{"compound": "NiAu2Si", "space_group": "I4/mmm", "method": "MACE-MPA-0 (machine-learned potential)", "remark": "doubtful: the cell is unstable against strain in DFT", "elastic stiffness constant C11 [GPa]": 134.8, "elastic stiffness constant C12 [GPa]": 166.5, "elastic stiffness constant C13 [GPa]": 118.8, "elastic stiffness constant C33 [GPa]": 151.0, "elastic stiffness constant C44 [GPa]": 22.79}
{"compound": "CaAuInGa", "space_group": "C2/m", "method": "DFT-PBEsol", "θD^el [K]": 261.0}
{"compound": "Hg3ZnS4", "space_group": "R3m", "method": "Stillinger-Weber (force field)", "minimum optical phonon frequency ω_min at the Γ point (imaginary modes negative) [1/cm]": 39.27}
{"compound": "Ga2BAs3", "space_group": "I-4m2", "system": "+3% biaxial strain in the (001) plane", "method": "PBEsol on HSE06 bands with spin–orbit coupling", "directionally averaged electron mobility at 300 K [cm²/(V s)]": 909.9, "average in-plane electron mobility at 300 K (strain plane) [cm²/(V s)]": 1028, "out-of-plane electron mobility at 300 K under in-plane strain [cm²/(V s)]": 673.3, "one-third of the trace of the hole mobility tensor at 300 K [cm²/(V s)]": 456.9, "mean mobility of holes parallel to the strained plane at 300 K [cm²/(V s)]": 446.1, "hole mobility perpendicular to the strained plane at 300 K [cm²/(V s)]": 478.6}
{"compound": "MgCd4SeTe4", "space_group": "Imm2", "method": "DFT-PBEsol", "remark": "doubtful", "mean clamped-ion dielectric constant": 7.962, "average κL at 300 K [W/m·K]": 3.490, "average κL at 300 K (isotopically pure) [W/m·K]": 3.534, "mean long-wavelength refractive index": 2.822}
{"compound": "β-YPS", "space_group": "C2/m", "lab value": "shear modulus = 65 GPa, Young's modulus = 170 GPa, Poisson's ratio = 0.32", "method": "DFT-r2SCAN", "G_VRH [GPa]": 62.61, "E_VRH [GPa]": 164.7, "Poisson's ratio νH in the Hill approximation": 0.315, "longitudinal wave velocity of the polycrystalline aggregate [km/s]": 7.616, "transverse sound velocity vt of the polycrystalline aggregate [km/s]": 3.954, "θD^el [K]": 559.7}
{"compound": "YTaAs", "space_group": "I4/mmm", "method": "optB88-vdW", "density of states N(E) averaged over approximately EF ± 0.2 eV [states/eV per atom]": 0.655}
{"compound": "Hf2SSeTe2", "space_group": "Imm2", "method": "DFT-PBEsol", "remark": "without LO-TO splitting", "ω_max(Γ) [1/cm]": 256}
{"compound": "LiScSn2O6", "space_group": "R3", "system": "-2.4% uniaxial strain along [0001]", "method": "PET-OMat-S (machine-learned potential)", "remark": "without LO-TO splitting", "ω_max(Γ) [1/cm]": 655}
{"compound": "Mg2TeS", "space_group": "Cm", "method": "r²SCAN+D3(BJ)", "highest zone-center phonon frequency of the computed cell [1/cm]": 350.9, "mixing energy relative to MgTe and MgS in the R-3m structure [meV atom⁻¹]": 59.76}
{"compound": "CdCN2", "space_group": "R-3m", "method": "DFT-r2SCAN", "bulk elastic modulus [GPa]": 99}
{"compound": "strontium gallium tantalate (Sr2GaTaO6)", "space_group": "C2/m", "method": "DD-r²SCANH+SOC", "theoretical band-gap energy [eV]": 6.68}